DFT results

1. thallium(I) astatide (space group Fm-3m), neutral vacant thallium site, 32-atom cell, Tl-rich: DFT (PBEsol) (remark: doubtful) formation energy 1.25 eV
2. HgZnS2 (space group Pna21): SevenNet-0+D3(BJ) (machine-learned potential) V/N 22.6 A^3/atom
3. arsenic(III) selenide (space group C2/m): PET-OMat-S+D3(BJ) (machine-learned potential) enthalpy of formation -0.10 eV per atom [observed: As2Se3 (P21/c): formation enthalpy -85.9 kJ/mol (at 298 K, by fluorine combustion calorimetry)]
4. CdSn4Se5 (space group I4/m), (100) surface plane, 18.6 Å film: HSE06 hybrid DFT (remark: doubtful: it includes the strain energy of another functional's geometry) E_surf 0.16 J m⁻²